Simulation summary

Task: estimate the LAK result for B$_{2}$CoTa$_{2}$ (No. 71).
Answer: density of electronic states g(E) within roughly 0.2 eV on either side of the Fermi level 0.500 states/eV per atom

Task: estimate the r²SCAN result for Ba$_{3}$Cu$_{4}$La (No. 123).
Answer: density of electronic states g(E) within roughly 0.2 eV on either side of the Fermi level 0.910 states/eV per atom

Task: estimate the LAK result for BiMg$_{6}$NSb (No. 216) (+1% biaxial strain in the (001) plane).
Answer: density of electronic states g(E) within roughly 0.2 eV on either side of the Fermi level 0.411 states/eV per atom

Q: What does MS-PBEl give for AlCdPt$_{2}$ (No. 123)?
A: The density of electronic states g(E) within roughly 0.2 eV on either side of the Fermi level is 0.263 states/eV per atom and the Fermi-surface average of v$_{F}$ is 8.808 10⁵ m/s.

Q: What does TM give for Ti (No. 166)?
A: The density of electronic states g(E) within roughly 0.2 eV on either side of the Fermi level is 1.185 states/eV per atom and the Fermi-surface average of v$_{F}$ is 2.765 10⁵ m/s.

Q: What does r2SCAN+rVV10 give for Ni5Cu3 (Cmmm)?
A: The density of electronic states g(E) within roughly 0.2 eV on either side of the Fermi level is 0.854 states/eV per atom, the spin polarisation in the vicinity of the Fermi level is -63.58 % and the maximum local spin moment is 0.698 μB.

Q: What does optPBE-vdW give for L12 Fe3Ga (Pm-3m) (-0.75% uniaxial strain along [111])?
A: The density of electronic states g(E) within roughly 0.2 eV on either side of the Fermi level is 0.530 states/eV per atom, the Fermi-surface average of v$_{F}$ is 2.742 10⁵ m/s, the spin polarisation in the vicinity of the Fermi level is -27.88 %, the maximum local spin moment is 2.352 μB, the strain-induced change in total energy is 0.666 meV atom⁻¹ and the stress along the uniaxial loading direction (positive for tension) is -2.108 GPa.
Measurements on unstrained Fe3Ga (Fm-3m) find an ordered moment of 2.5 μB (for Fe).

Task: estimate the r²SCAN result for Mo$_{2}$Ta$_{3}$W$_{3}$ (No. 71) (-1.2% uniaxial strain along [001]).
Answer: density of electronic states g(E) within roughly 0.2 eV on either side of the Fermi level 0.471 states/eV per atom, strain-induced change in total energy 2.263 meV atom⁻¹ and stress along the uniaxial loading direction (positive for tension) -3.531 GPa

Task: estimate the r²SCAN result for Co$_{4}$Fe$_{2}$MnPt$_{2}$ (No. 156) (+2% biaxial strain in the (0001) plane, other dimensions held).
Answer: density of electronic states g(E) within roughly 0.2 eV on either side of the Fermi level 0.732 states/eV per atom, spin polarisation in the vicinity of the Fermi level -56.84 % and maximum local spin moment 3.420 μB

Task: estimate the GGA-PBEsol result for Mn$_{3}$RhTi$_{4}$ (No. 123) (-3% uniaxial strain along [110]).
Answer: density of electronic states g(E) within roughly 0.2 eV on either side of the Fermi level 0.821 states/eV per atom, strain-induced change in total energy 7.109 meV atom⁻¹ and stress along the uniaxial loading direction (positive for tension) -5.782 GPa

Q: What does vdW-DF-C09 give for Ni$_{5}$Sc (No. 191) (remark: doubtful: the smearing may have much effect on the result)?
A: The density of electronic states g(E) within roughly 0.2 eV on either side of the Fermi level is 1.245 states/eV per atom and the maximum local spin moment is 0.001 μB.

Task: estimate the r²SCAN result for CuMn$_{4}$V$_{5}$ (No. 123) (at 3 GPa).
Answer: density of electronic states g(E) within roughly 0.2 eV on either side of the Fermi level 0.511 states/eV per atom

Task: estimate the GGA-PBEsol result for AlCr$_{2}$Ru$_{3}$ (No. 123).
Answer: density of electronic states g(E) within roughly 0.2 eV on either side of the Fermi level 0.912 states/eV per atom, spin polarisation in the vicinity of the Fermi level 56.87 %, maximum local spin moment 1.396 μB, E$_{MCA}$ (positive: easy axis, negative: easy plane) 0.021 meV atom⁻¹, uniaxial magnetocrystalline anisotropy constant K$_{u}$ (positive for easy axis) 0.266 MJ/m³ and orbital magnetic moment of the most magnetic element 0.019 μB

Task: estimate the AM05 result for Cr$_{5}$Ir (No. 123) (+3% biaxial strain in the (001) plane).
Answer: density of electronic states g(E) within roughly 0.2 eV on either side of the Fermi level 1.014 states/eV per atom

Q: What does r²SCAN give for Ag$_{2}$AlAu (No. 123)?
A: The density of electronic states g(E) within roughly 0.2 eV on either side of the Fermi level is 0.300 states/eV per atom, the Fermi-surface average of v$_{F}$ is 9.372 10⁵ m/s, the polycrystalline shear modulus in the Voigt-Reuss-Hill approximation is 30.64 GPa, the Young's modulus (Voigt–Reuss–Hill average) is 84.57 GPa, the C$_{11}$ is 177.6 GPa and the C$_{12}$ is 78.50 GPa.

Q: What does optB88-vdW give for CaCrO3 (Pm-3m) (remark: not the ground state)?
A: The density of electronic states g(E) within roughly 0.2 eV on either side of the Fermi level is 0.780 states/eV per atom, the spin polarisation in the vicinity of the Fermi level is 85.87 % and the maximum local spin moment is 1.763 μB.
In experiments on CaCrO3 (orthorhombic GdFeO3-type perovskite, Pnma), the ordered moment is 1.38 μB (powder, for Cr, 1.8 K, zero-field muon spin rotation).

Q: What does r²SCAN give for Ag$_{7}$Ni$_{3}$ (No. 12)?
A: The density of electronic states g(E) within roughly 0.2 eV on either side of the Fermi level is 0.630 states/eV per atom.

Task: estimate the rev-vdW-DF2 result for AlGaSb$_{2}$ (No. 186) (remark: doubtful).
Answer: density of electronic states g(E) within roughly 0.2 eV on either side of the Fermi level 0.370 states/eV per atom

Q: What does vdW-DF give for PtCo4Ni3 (P3m1)?
A: The density of electronic states g(E) within roughly 0.2 eV on either side of the Fermi level is 1.235 states/eV per atom, the spin polarisation in the vicinity of the Fermi level is -72.36 % and the maximum local spin moment is 1.661 μB.

Q: What does GGA-PBEsol give for ZrNi2Si2 (I4/mmm) (+2.25% shear strain between [100] and [001])?
A: The density of electronic states g(E) within roughly 0.2 eV on either side of the Fermi level is 0.580 states/eV per atom, the strain-induced change in total energy is 2.194 meV atom⁻¹ and the shearing stress (τ) is 2.303 GPa.

Task: estimate the TASK result for A15 CoV$_{3}$ (-3% uniaxial strain along [001], other dimensions held).
Answer: density of electronic states g(E) within roughly 0.2 eV on either side of the Fermi level 0.595 states/eV per atom

Task: estimate the LDA result for 6R-S$_{2}$Ta (No. 160) (-4.5% biaxial strain in the (0001) plane, other dimensions held).
Answer: density of electronic states g(E) within roughly 0.2 eV on either side of the Fermi level 0.523 states/eV per atom

Q: What does vdW-DF-C09 give for Ir$_{3}$Si (No. 140) (+4.5% biaxial strain in the (001) plane)?
A: The density of electronic states g(E) within roughly 0.2 eV on either side of the Fermi level is 0.892 states/eV per atom.

Q: What does GGA-PBEsol give for Cu$_{3}$Nb (No. 221) (on the lattice of NbRu3) (remark: doubtful)?
A: The density of electronic states g(E) within roughly 0.2 eV on either side of the Fermi level is 1.545 states/eV per atom and the maximum local spin moment is 0.747 μB.